Computed values

formula  symmetry  case  theory  atomic volume [Å³/atom]  measured
Hf2InC MAX phase  -  uniaxially strained by -3% along [1-100]  MACE-MPA-0 (machine-learned potential)  17.5  -
SrAu2In2  P4/nmm, No. 129  -  WC  24.5  SrAu2In2 (Pnma): volume = 24.10 Å³/atom (273 K, diffraction)
T′-La2CuO4  I4/mmm, No. 139  -  AM05  14.1  La2CuO4 (Cmce): volume = 13.58 Å³/atom (diffraction)
Y2O3  Pbca, No. 61  -  PET-OMat-S (machine-learned potential)  14.5  Y2O3 (Ia-3): volume = 14.87 Å³/atom (diffraction)
InSnCu2  P-3m1, No. 164  P-3m1-ordered, unlike-pair fraction 75%  PET-OMat-S (machine-learned potential)  19.3  -
Mg3Pb5S8  R3m, No. 160  -  MACE-MPA-0 (machine-learned potential)  30.7  -
Pb2Hg3SnS6  P3m1  -  DFT (r2SCAN)  23.3  -
MgZnSe2  P3m1, No. 156  -  PET-MAD-S 1.6 (machine-learned potential)  24.5  -
K3NaNb4O12  Im-3m, No. 229  (111) biaxial strain, ε = -1.2%  PET-OMat-S (machine-learned potential)  13.0  -
CuAl2O4 spinel  -  uniaxially strained by +1% along [001]  CHGNet 0.3.0 (machine-learned potential)  9.7  unstrained CuAl2O4 (Fd-3m): volume = 9.33 Å³/atom (diffraction)
SrSc2InGe  I4mm, No. 107  -  PET-OMAD-S (machine-learned potential)  25.8  -
Na2LaBiSe4  P2/m, No. 10  -  hybrid DFT (HSE06)  27.7  -
Sn2Zn2TeSSe2  P3m1, No. 156  external pressure of 4 GPa  r²SCAN+rVV10  24.9  -
Zr3Ru2Cu  Cmmm, No. 65  -  PET-OMat-S (machine-learned potential)  17.5  -
Hg8SeTe7  Pmm2, No. 25  -  PET-OMat-S+D3(BJ) (machine-learned potential)  34.5  -
SiGeSb2Se6  R-3, No. 148  R-3-ordered, unlike-pair fraction 100%  r²SCAN+D3(BJ)  26.5  -